Calculated properties

Crystal  Space group  Case  Method  Result  lab value
NaGaSe₂  I-42d  -  DFT-PBEsol  theoretical minimum direct energy gap 1.745 eV  -
ordered In₀.₅Al₀.₅P  P-4m2  -3% biaxial strain in the (100) plane  DFT-PBEsol  theoretical minimum direct energy gap 0.851 eV  In0.5Al0.5P (alloy, F-43m): smallest direct gap = 2.61 eV (film, 6e+17 carriers per cm³, p-type cladding layer in laser structure, photoreflectance)
Se  P3121  -  DFT (LDA)  theoretical minimum direct energy gap 0.443 eV  smallest direct gap = 1.95 eV (at an unstated temperature)
KInO₂  P6₃/mmc  +2% biaxial strain in the (11-20) plane, other dimensions held  DFT-HSE06  theoretical minimum direct energy gap 3.536 eV; ΔE vs. the undeformed cell 7.811 meV atom⁻¹; ⟨σ_∥⟩ (tension positive) 4.111 GPa  -
Hf₂NbV₅S₁₂  P1  +1.2% biaxial strain in the (001) plane  DFT-r2SCAN  theoretical minimum direct energy gap 0.766 eV  -
Hf₂SnS₃Se₃  P3m1  +3% biaxial strain in the (0001) plane, other dimensions held  vdW-DF-C09  theoretical minimum direct energy gap 1.095 eV  -
Nb₃VS₁₀  Pm  -  HSE06+D3(BJ)  theoretical minimum direct energy gap 0.934 eV  -
ordered MgS₀.₂Se₀.₈  Immm  -  DSH  theoretical minimum direct energy gap 3.072 eV  -
silicon hexaboride  Pm-3m  -  DFT-HSE06  theoretical minimum direct energy gap 1.070 eV  SiB6 (Pnnm): band gap = 0.5 eV (approximate)
zinc silicon nitride  R-3m  +0.5% uniaxial strain along [0001]  DD-r2SCANH  theoretical minimum direct energy gap 4.602 eV  -
TlSbF₄  C2  -1% biaxial strain in the (001) plane  HISS  theoretical minimum direct energy gap 5.893 eV  -
NH4At  Imm2  -  PBEsol0  theoretical minimum direct energy gap 4.448 eV  -
B₂NP  P-4m2  -  DFT-HSE06  theoretical minimum direct energy gap 2.269 eV  -
RbZn2AlS4  I-42m  -  DSH  theoretical minimum direct energy gap 3.214 eV  -
ordered CdS₀.₂₅Se₀.₅Te₀.₂₅  R3m  -  DFT-HSE06  theoretical minimum direct energy gap 0.836 eV  -
ordered CsK₀.₅Rb₀.₅PtC₂  Cm  -1% biaxial strain in the (010) plane  SCAN0  theoretical minimum direct energy gap 2.549 eV  -
thortveitite-type scandium pyrogermanate  C2/m  -  SCAN0  theoretical minimum direct energy gap 7.441 eV  -
KLaTe₂  R3m  -  WC  theoretical minimum direct energy gap 2.121 eV  -
AuBSe₂  I-42d  -  HSE03  theoretical minimum direct energy gap 1.379 eV  -
chalcopyrite copper aluminum diselenide  I-42d  -  LC-ωPBE  theoretical minimum direct energy gap 7.181 eV  band gap = 2.71 eV (chalcopyrite)
lead chloride  P2₁/m  +1% biaxial strain in the (100) plane  DFT-HSE06  theoretical minimum direct energy gap 4.731 eV; ΔE vs. the undeformed cell 0.567 meV atom⁻¹; ⟨σ_∥⟩ (tension positive) 0.286 GPa  PbCl2 (Pnma): band gap = 4.86 eV (probably a direct gap, at an unstated temperature, from optical spectra, on microcrystals embedded in NaCl)
Rb₂AsAgCl₆  Fm-3m  -  DFT-HSE06  theoretical minimum direct energy gap 3.291 eV  -
HfZrN₂O  I4mm  at 12 GPa  DFT-HSE06  theoretical minimum direct energy gap 3.326 eV  -
ordered In₀.₄Ga₀.₂Al₀.₄Sb  Imm2  -  evGW@r2SCAN  theoretical minimum direct energy gap 1.198 eV  -